Task: estimate the r2SCAN+rVV10 result for Os2TaGa intermetallic (Fm-3m, cubic).
Answer: ρ_calc 17.73 g/cm³, formation energy with respect to competing phases -118 meV/atom, atomisation energy per atom 7.53 eV per atom and density of states at the Fermi level 0.04 per eV per atom

Q: What does DFT-r2SCAN give for CoBeAl intermetallic (P4/nmm, tetragonal)?
A: The signed spin polarisation of the current (majority +, minority −) is 0.0 %, the smallest principal plasma frequency is 2.65 eV, the maximum plasma frequency over all directions is 3.66 eV, the ρλ product is 18.4 10⁻¹⁶ Ω m², the best-axis resistivity scaling figure of merit ρ_0 × λ is 14.2 10⁻¹⁶ Ω m² and the ρλ along the worst axis is 44.2 10⁻¹⁶ Ω m².

Q: What does DFT-HSE06 give for calcium nitride bromide (R-3m, rhombohedral)?
A: The calculated VBM–CBM gap is 3.55 eV.

Q: What does r2SCAN+rVV10 give for Mn2SbBr (R-3m, rhombohedral)?
A: The average electron effective mass is 0.42 m0.

Task: estimate the DFT-r2SCAN result for HfCu intermetallic (P4/nmm, tetragonal).
Answer: r2SCAN resistivity of a square wire of width 8 nm at 300 K 25.4 μΩ-cm

Q: What does DFT-HSE06 give for cesium bismuth copper sulfide (CsBi2CuS4) (Cmc21, orthorhombic)?
A: The calculated VBM–CBM gap is 1.27 eV.

Task: estimate the DFT-PBEsol result for ordered Hf2Te0.5Se0.5 (P-6m2, hexagonal).
Answer: electrical resistivity of a square nanowire 8 nm wide at 300 K 58.7 μΩ-cm

Task: estimate the DFT-PBEsol result for AuGa2 intermetallic (Fm-3m, cubic).
Answer: superconducting coherence length in the clean limit 1407 nm, λ_ep⟨(ħω)²⟩ 89 meV², London penetration depth λ_L in the clean limit 32 nm and ω_ln 8.9 meV

Task: estimate the DFT-r2SCAN result for Sr2ZnMoO6 (I4/m).
Answer: calculated Kane energy parameter of the lowest vertical band-to-band transition 0.58 eV

Q: What does DFT-HSE06 give for thallium chromium sulfide (TlCrS2) (R3m, rhombohedral)?
A: The calculated VBM–CBM gap is 0.40 eV.

Task: estimate the r2SCAN+rVV10 result for CsRa2LuS4 (Cmmm) (remark: without LO-TO splitting).
Answer: highest optical phonon frequency at Γ 261 cm⁻¹

Q: What does DFT-PBEsol give for rock-salt indium(II) telluride?
A: The superconducting coherence length in the clean limit is 561 nm, the λ_ep⟨(ħω)²⟩ is 61 meV², the superconducting gap anisotropy on the Fermi surface is 29 %, the London penetration depth λ_L in the clean limit is 37 nm and the ω_ln is 8.4 meV.

Task: estimate the DFT-HSE06 result for ZnSiSbAs (Cc, monoclinic).
Answer: E_f -0.14 eV per atom

Task: estimate the DFT-r2SCAN result for Sc2W2AlC2N (R-3m, rhombohedral).
Answer: volume 12.3 Å³/atom

Q: What does r2SCAN+D4 give for actinium oxide iodide (P4/nmm, tetragonal)?
A: The ρ_calc is 7.37 g/cm³ and the formation energy with respect to competing phases is -183 meV/atom.

Task: estimate the r2SCAN+rVV10 result for Na3LiPb intermetallic (R3m, rhombohedral).
Answer: ρ_calc 3.59 g/cm³, atomisation energy per atom 1.82 eV per atom and density of states at the Fermi level 0.226 per eV per atom

Task: estimate the DFT-r2SCAN result for cotunnite-type tin dichloride.
Answer: total (electronic + ionic) dielectric constant 61.9

Task: estimate the DFT-r2SCAN result for SnF3 (R-3).
Answer: volume 17.0 Å³/atom

Q: What does DFT-r2SCAN give for lithium scandium magnesium antimonide (LiScMgSb2) (P3m1, trigonal)?
A: The magnetization M is 0.00 μ_B/atom.

Task: estimate the DFT-r2SCAN result for GeP4Br4 (F-43m, cubic).
Answer: E_f -0.31 eV per atom

Q: What does r2SCAN+rVV10 give for perovskite-type LuRh3B?
A: The E_f is -0.85 eV per atom.

Q: What does DD-r2SCANH with spin-orbit coupling give for barium lead sulfide (BaPb2S3) (P-3m1, trigonal)?
A: The calculated VBM–CBM gap is 1.57 eV.

Task: estimate the r2SCAN+rVV10 result for calcium scandium sulfide (CaSc2S4) (Cmcm, orthorhombic).
Answer: calculated VBM–CBM gap 1.10 eV

Task: estimate the DFT (LDA) result for dilithium sulfide (Fm-3m, cubic).
Answer: magnetization M 0.00 μ_B/atom

In experiments on SrCuSn2 (Cmcm), the volume is 25.24 Å³/atom (diffraction).
Q: What does DFT-r2SCAN give for SrCuSn2 intermetallic (Cmcm, orthorhombic)?
A: The volume is 25.5 Å³/atom.

Task: estimate the DFT-r2SCAN result for rhodium thallium phosphide (Rh2TlP2) (I4/mmm, tetragonal).
Answer: magnetization M 0.00 μ_B/atom

Task: estimate the DFT-PBEsol result for CaNi2Ge2 (I4/mmm).
Answer: E_f -0.59 eV per atom

Task: estimate the time-dependent r2SCAN result for LaRh3B (Pm-3m).
Answer: main EELS peak energy (TDDFT) 29.7 eV

Task: estimate the DFT-r2SCAN result for palladium indium hydride (Pd3InH) (Pm-3m, cubic).
Answer: plasma energy ħω_p (r2SCAN) 3.19 eV, r2SCAN resistivity of a square wire of width 8 nm at 300 K 61.9 μΩ-cm, phonon contribution to the electrical resistivity at 77 K (Ziman formula) 2.10 μΩ-cm, temperature coefficient of the phonon-limited resistivity at 300 K in r2SCAN 0.42 % per K, τ_Drude (300 K, r2SCAN) 33.6 fs and resistivity ratio of the least conductive to the most conductive direction at the r2SCAN level 1

As measured, BaAl2Si2O8 (P21/c) has a volume of 14.35 Å³/atom (diffraction).
Task: estimate the DFT-HSE06 result for celsian (barium aluminum silicate).
Answer: volume 14.3 Å³/atom

Task: estimate the DFT-r2SCAN result for BaSb2O4 (C2/m, monoclinic).
Answer: DOS effective mass of electrons m_de 1.80 m0, electron effective mass in the lightest direction 0.73 m0, maximum directional electron effective mass 4.12 m0, CB to CB+1 separation ΔE at the CBM k-point 0.45 eV, density of states effective mass of holes m_dh 6.17 m0 and minimum eigenvalue of the hole effective-mass tensor 0.60 m0

Task: estimate the r2SCAN+rVV10 result for HfTe (P4/nmm).
Answer: volume 24.7 Å³/atom